DFT results

trigonal CSi (11-20) surface (P3m1), 6.2 Å film | GGA-PBEsol | theoretical band gap 0.0 eV; vs expt.: bulk CSi (4H, P63mc): band gap 3.26 eV (below 5 K)
Ca6SiGeN2 (Fm-3m) | r²SCAN | theoretical band gap 0.0 eV
zinc blende AlN | r2SCAN+D3(BJ) | theoretical band gap 4.0 eV; vs expt.: band gap 5.4 eV (zincblende, indirect)
Sc3Ga2N5 (C2/m), (100) surface, 10.4 Å film | LDA | theoretical band gap 0.8 eV
monoclinic Ni5Pd (100) surface (C2/m), 15.1 Å film | GGA-PBE | theoretical band gap 0.0 eV
trigonal Al2B2N3P (P3m1) | r²SCAN | theoretical band gap 1.2 eV
HfNbCN (P4/mmm), (110) surface, 4.5 Å film | GGA-PBE | theoretical band gap 0.0 eV
AgCrTe2 (P-3m1), (11-20) surface, 4.2 Å film | HSE06 | theoretical band gap 0.0 eV
P-AuBr, two-dimensional (2D) nanosheet, 1 layer | PBE+D3(BJ) | theoretical band gap 1.9 eV
orthorhombic GeO6Si2 (C222) | r²SCAN | theoretical band gap 5.1 eV
AlGa3O6 (Cm) | HSE06@PBE | theoretical band gap 4.5 eV; vs expt.: Al0.5Ga1.5O3 (alloy, monoclinic beta, C2/m): band gap 5.15 eV (film, XPS energy loss onset)
β-N4Sn3 (10-10) surface (P63/m), 7.6 Å film | r²SCAN (remark: doubtful: the gap is so narrow that the bands may be crossed or inverted) | theoretical band gap 0.0 eV; vs expt.: bulk N4Sn3 (γ, spinel, Fd-3m): band gap 1.6 eV (direct, approximate)
MgCdZn2O4 (Amm2) | GW (G0W0@PBEsol) | theoretical band gap 1.7 eV
cubic F2Sr (111) surface (Fm-3m), 16.9 Å film | HSE06@PBE | theoretical band gap 8.4 eV
ordoñezite (O6Sb2Zn) | HSE06@PBE | theoretical band gap 2.6 eV; vs expt.: band gap 3.38 eV (tri-rutile, single crystal, optical absorption)
trigonal Al2CaPbSi (P3m1) | revPBE | theoretical band gap 0.0 eV